According to DFT-r2SCAN, wurtzite GaN in P63mc has an atomic volume of 11 Å³/atom. In the lab, it shows a volume of 11.52 Å³/atom (diffraction).
At the DFT-r2SCAN level, LiAg3Cl4 in P-43m (-3% (001) biaxial strain) shows a calculated minimum vertical band gap of 2.292 eV.
According to DFT-PBEsol, zinc-blende ZnS (-1% (111) biaxial strain) has a strain energy Es of 2.046 meV per atom and a mean in-plane stress σ∥ (positive = tensile) of -1.642 GPa.
At the DFT-PBE level, WTiSi2 in P-6m2 shows an atomic volume of 15 Å³/atom.
According to PET-MAD-S 1.6 (machine-learned potential), LaTeF in P4/nmm has a shear modulus (VRH average) of 29.63 GPa, a Young's modulus E in the Hill approximation of 77.98 GPa, a C11 of 110.0 GPa, a C12 of 57.61 GPa, a C13 of 54.76 GPa and a C33 of 86.73 GPa.
According to DFT-r2SCAN, In3PSb2 in I4/mmm (P = 3 GPa) has an atomic volume of 25 Å³/atom.
According to DFT-PBEsol, Cd3ZnSeTe3 in R3m (P = 0.5 GPa) has an atomic volume of 31 Å³/atom.
At the DFT-PBEsol level, Pb3ZrSn2O9 in Cmmm (remark: doubtful) shows a directionally averaged hole effective mass (harmonic mean) of 1.743 m_e.
At the PET-OMat-S (machine-learned potential) level, MnFeCo3Ni3 in P-4m2 shows a C44 of 134.1 GPa, a Poisson's ratio νH in the Hill approximation of 0.291, a longitudinal acoustic velocity (polycrystalline average) of 5.651 km/s, a vt (polycrystal) of 3.065 km/s and a Debye temperature from elastic constants of 456.5 K.
At the MACE-MPA-0 (machine-learned potential) level, corundum-type In2O3 in R-3c shows an atomic volume of 13 Å³/atom. In experiments on it, the volume is 12.61 Å³/atom (diffraction).
At the DFT-PBEsol level, BN in F-43m (+1.5% uniaxial strain along [111]) shows an a-axis lattice constant of 3.620 Å, a volumetric mass density of 3.475 g/cm3, a mean nearest-neighbour distance of 1.562 Å, a minimum first-shell coordination distance d_min of B of 1.562 Å, a d_max from B to its first coordination shell of 1.583 Å and a mean ε_trans of -0.109 %. As measured, BN (zinc blende, F-43m) has a = 3.615 Å (high-pressure form). As measured, unstrained BN (zincblende, F-43m) has a density of 3.49 g/cm³ (ceramic, sintered compact).
According to Stillinger-Weber (force field), Zn3STe2 in Cm (+3% (010) biaxial strain, out-of-plane dimension fixed) has a strain energy Es of 24.11 meV per atom and a mean in-plane stress σ∥ (positive = tensile) of 4.630 GPa.
At the DFT-r2SCAN level, defect chalcopyrite HgIn2Te4 in I-4 shows a ΔEf of -0.4 eV/atom.
At the GW (G₀W₀@PBE) level, CuAu-ordered GaAlN2 in P-4m2 shows a calculated band-gap energy of 3.8 eV.
At the DFT-r2SCAN level, HgZn5S4Se2 in Cm (+1% (001) biaxial strain) shows a directionally averaged hole effective mass (harmonic mean) of 0.439 m_e, a strain energy Es of 1.816 meV per atom and a mean in-plane stress σ∥ (positive = tensile) of 1.331 GPa.
At the DFT-PBEsol level, In2Ga3YN6 in P3m1 (+0.75% (0001) biaxial strain) shows an atomic volume of 14 Å³/atom.
According to rev-vdW-DF2, TiZrCN in R3m (remark: doubtful: it includes the strain energy of another functional's geometry) has a ΔEf of -1.5 eV/atom.
At the DFT (LDA) level, diamond cubic Si in Fd-3m shows a calculated minimum vertical band gap of 2.618 eV. As measured, Si (Fd-3m) has a smallest direct gap of 3.4 eV (298 K, at Γ).
According to DFT (LDA), Ga3Al2P4As in Cm (+1% uniaxial deformation along [001]) has a directionally averaged hole effective mass (harmonic mean) of 0.237 m_e.
According to DFT-PBE, HfSeTe in P-6m2 (-1.5% (0001) biaxial strain) has a DOS within ~0.2 eV of EF of 0.343 states/eV per atom.
At the PET-MAD-S 1.6 (machine-learned potential) level, Zn2SSe in P3m1 (-0.75% biaxial strain in the (0001) plane) shows an atomic volume of 21 Å³/atom.
According to DFT-PBE, a two-dimensional structure of FeSe (remark: doubtful) has a DOS within ~0.2 eV of EF of 0.697 states/eV per atom.
At the PBE+D3(BJ) level, PbSi4C5 in I-4 shows a directionally averaged hole effective mass (harmonic mean) of 0.493 m_e.
According to PET-OMat-S+D3(BJ) (machine-learned potential), PbCd3Se4 in Cm (+1.2% biaxial strain in the (100) plane) has an atomic volume of 29 Å³/atom.